According to r²SCAN, LaGaOSeS (P21/m) has a mean electronic relative permittivity of 6.745 and a long-wavelength refractive index (mean over directions) of 2.597.

At the PET-OMAD-S (machine-learned potential) level, Hf2GaC (R3m) shows a shear modulus (Hill average) of 82.16 GPa, a Young's modulus (Hill average) of 203.6 GPa, an energy relative to the P63/mmc structure of 27.03 meV/atom, a Poisson's ratio (Hill average) of 0.239, a longitudinal speed of sound in a polycrystal of 4.583 km/s and a transverse speed of sound in a polycrystal of 2.685 km/s.

At the r²SCAN level, GaAl2B2N5 (Imm2) shows a mean electron mass of 0.49 electron masses.

At the r²SCAN+D3(BJ) level, Pt5Se6Te4 (P3m1) (at 0.5 GPa) shows a lowest optical phonon at the zone centre (negative if imaginary) of 23.08 cm⁻¹.

At the LDA level, RuPd2NiGe2 (P-4m2) (remark: doubtful: it includes the strain energy of another functional's geometry) shows an energy of formation of -0.31 eV per atom.

According to r²SCAN, MgYPdAg (R3m) (lattice fixed to that of MgLaPdAg) has a density of states within about 0.2 eV of the Fermi level of 0.596 states/eV per atom, a mean Fermi velocity of 5.571 10⁵ m/s, a Drude plasma energy (mean over directions) of 5.301 eV, a Drude plasma energy (in the basal plane) of 5.908 eV, a Drude plasma energy (along c) of 3.806 eV and a resistivity times mean free path, ρλ (mean over directions) of 12.52 10⁻¹⁶ Ω m².

At the PBEsol+SOC level, BaSrAg2P2 (P-3m1) shows an energy of formation of -0.79 eV per atom.

At the SevenNet-l3i5 (machine-learned potential) level, InGaPBi (P3m1) (remark: without LO-TO splitting) shows a top optical phonon of 332 cm⁻¹.

According to HSE, Sn6O (P-31m) has a lowest optical phonon at the zone centre (negative if imaginary) of -175.8 cm⁻¹.

According to GGA-PBEsol, Ag7In (Fm-3m) has a volume of 17.2 Å³ per atom.

At the optPBE-vdW level, GaAu2Cu9 (P-3m1) shows a density of states within about 0.4 eV of the Fermi level of 0.318 states/eV per atom.

At the r²SCAN+rVV10 level, tin(II) telluride (R-3m) (lattice fixed to that of PtTe) (remark: without LO-TO splitting) shows a top optical phonon of 202 cm⁻¹.

At the r²SCAN+D3(BJ) level, AgZn2AlSe2S2 (Fmm2) shows a static permittivity of 8.6.

At the r²SCAN+D3(BJ)-ATM level, Li2SrSnTe2Se2 (Fmm2) shows a mean electronic relative permittivity of 6.132 and a long-wavelength refractive index (mean over directions) of 2.476.

According to rev-vdW-DF2, CdSn2As2 (R-3m) has a density of states within about 0.2 eV of the Fermi level of 0.293 states/eV per atom.

At the HSE level, rock-salt cadmium sulphide (+2% (001) biaxial strain) shows a calculated smallest direct gap of 2.355 eV. In experiments on unstrained CdS (wurtzite, P63mc), the band gap is 2.5 eV (bulk).

According to r²SCAN, EuSb2O4I (P4/mmm) has a calculated band gap of 0.00 eV.

At the rVV10 level, WO2 (C2/c) shows a density of 10.35 g/cm³, a mean distance to the nearest neighbour of 2.015 Å, a lattice constant a of 5.686 Å, a lattice constant c of 4.806 Å, a β of the conventional cell of 117.9 ° and a mean distance from the W site to its 2 nearest neighbours of 2.015 Å. When WO2 (δ, P21/c) is measured, the density is 10.82 g/cm³ (theoretical (X-ray) density).

At the r²SCAN level, SrCdBiF (P4/nmm) shows a lowest optical phonon at the zone centre (negative if imaginary) of 42.48 cm⁻¹.

At the GGA-PBEsol level, Ag2GeSTe2 (Cmc21) shows a bulk modulus of 51 GPa.

At the r²SCAN level, YTaN2O (Fmm2) shows a calculated smallest direct gap of 2.100 eV. Experiment gives YTaN2O (alloy, Pnma) a band gap of 2.1 eV (diffuse reflectance).

According to r²SCAN, CaZn4 (I4/mmm) has a density of 5.420 g/cm³, a mean distance to the nearest neighbour of 2.641 Å, a lattice constant a of 4.118 Å, a lattice constant c of 10.90 Å and a mean distance from the Zn site to its first shell of neighbours of 2.532 Å.

According to GGA-PBEsol, Mg3ZnTe4 (P-43m) (under biaxial strain of +4.5% in the (111) plane, other dimensions fixed) has a static permittivity of 9.8.

At the GGA-PBEsol level, Hf3WCN3 (Amm2) shows a volume of 11.2 Å³ per atom.

According to PET-OMat-S (machine-learned potential), MoZnB4 (Immm) has a shear modulus (Hill average) of 121.9 GPa, a Young's modulus (Hill average) of 311.7 GPa, a Poisson's ratio (Hill average) of 0.278, a longitudinal speed of sound in a polycrystal of 7.900 km/s, a transverse speed of sound in a polycrystal of 4.378 km/s and an elastic Debye temperature of 700.6 K.

At the PET-OMAD-S (machine-learned potential) level, Ag3BiTe4 (I-42m) shows a bulk modulus of 43 GPa.

At the MACE-MPA-0 (machine-learned potential) level, Ca2HfZrP4 (P2/m) shows a volume of 21.1 Å³ per atom.

According to optB86b-vdW, NaLi5TePo2 (Imm2) (remark: doubtful: it includes the strain energy of another functional's geometry) has an energy of formation of -0.91 eV per atom.

At the HSE level, TiGeTe (P4/nmm) shows a volume of 19.0 Å³ per atom.

At the HSE level, LaY2HfO (P4/mmm) shows a density of states within about 0.2 eV of the Fermi level of 0.943 states/eV per atom.

At the MACE-MPA-0 (machine-learned potential) level, Pb3SnO (Pm-3m) (lattice fixed to that of Ca3SnO) shows a lowest optical phonon at the zone centre (negative if imaginary) of 41.01 cm⁻¹.

At the mTASK level, Au2TiSe3 (Imm2) shows a hole mass (harmonic mean over directions) of 0.462 m_e.